Simulation summary

Sb2Se3 (space group Pnma, orthorhombic) (+0.75% uniaxial deformation along [010]) was studied in LDA, where its calculated direct band gap equals 0.723 eV. In the lab, unstrained Sb2Se3 (orthorhombic, Pnma) shows a smallest direct gap of 1.17 eV (298 K).
Within r2SCAN, TaN (space group I41md, tetragonal) is found to have a calculated direct band gap of 1.043 eV.
Within HSE06@PBE, ordered Sn0.5Si0.5O2 (space group Cc, monoclinic) (-0.5% uniaxial deformation along [100]) is found to have a calculated direct band gap of 4.621 eV.
Within HSE06, K3LiO2 (space group Pn-3m) (at 16 GPa) is found to have a calculated direct band gap of 3.780 eV.
Within PBEsol, CdZnSnO4 (space group Imma, orthorhombic) (-1.5% uniaxial deformation along [100]) is found to have a calculated direct band gap of 0.450 eV.
Within r2SCAN, Ca3WO6 (space group R-3, rhombohedral) ((0001) in-plane biaxial strain of -1%) is found to have a calculated direct band gap of 3.811 eV.
Pb3SSeTe (space group P3m1) was studied in HSE06@PBE, where its calculated direct band gap equals 0.628 eV.
ordered Ge0.5Si0.5O2 (space group Cmmm, orthorhombic) was studied in GW (G0W0@LDA), where its calculated direct band gap equals 5.019 eV.
Within PBE0+D3(BJ), SnMgO2 (space group P4mm) is found to have a calculated direct band gap of 3.538 eV.
Ga3P2N (space group Cc, monoclinic) (+1% uniaxial deformation along [100]) was studied in PBE, where its calculated direct band gap equals 1.032 eV.
Within LDA, Ga6AlSb7 (space group Imm2, orthorhombic) (P = 3 GPa) is found to have a calculated direct band gap of 0.654 eV.
Within PBE+D3(BJ)+SOC, ordered In0.5Al0.5As0.5P0.5 (space group Pmm2, orthorhombic) ((001) in-plane biaxial strain of -3%) is found to have a calculated direct band gap of 1.127 eV.
Within HSE06, Pb2SeTe (space group R-3m) is found to have a calculated direct band gap of 0.911 eV. When PbSe0.5Te0.5 (alloy, Fm-3m) is measured, the band gap is 0.3 eV (300 K, optical gap).
alpha-CsPbI3 (space group Pm-3m, cubic) (P = 2 GPa) was studied in PBE+D3(BJ), where its calculated direct band gap equals 0.703 eV.
MgZn2O3 (space group Imm2) (-1.6% biaxial strain in the (001) plane) was studied in PBEsol, where its calculated direct band gap equals 1.409 eV. Experimentally, MgZn2O3 (alloy, P63mc) has a band gap of 3.99 eV (film, optical transmission).
Within GLLB-SC, Rb2HgF4 (space group I4/mmm, tetragonal) (P = 2 GPa) is found to have a calculated direct band gap of 5.523 eV.
Within HSE06@PBE, ordered MgSe0.5Te0.5 (space group R3m, rhombohedral) is found to have a calculated direct band gap of 2.516 eV.
trigonal Se (space group P3121, trigonal) ([11-20] axis strained by +2%, remaining dimensions unchanged) was studied in HSE06@PBE, where its calculated direct band gap equals 1.736 eV. In the lab, unstrained Se (P3221) shows a smallest direct gap of 1.95 eV (at an unstated temperature).
Si2GeO6 (space group C222, orthorhombic) ((100) in-plane biaxial strain of -1.2%) was studied in HSE06@PBE, where its calculated direct band gap equals 6.500 eV.
ordered Sc0.5Ga0.5N (space group R-3m, rhombohedral) was studied in GW (G0W0@PBE), where its calculated direct band gap equals 3.680 eV.
Within HSE06@PBE, SnC (space group P63mc) (+3% biaxial strain in the (0001) plane, other dimensions held) is found to have a calculated direct band gap of 1.130 eV.
HgZn3S4 (space group P3m1) (-1.5% biaxial strain in the (0001) plane) was studied in HSE06@PBE, where its calculated direct band gap equals 1.692 eV.
Within LDA (VWN), CaI2 (space group P63mc) (on the lattice of CdI2) is found to have a calculated direct band gap of 3.723 eV.
Within PBE, PbPdS2 (space group Imma, orthorhombic) is found to have a calculated direct band gap of 0.244 eV.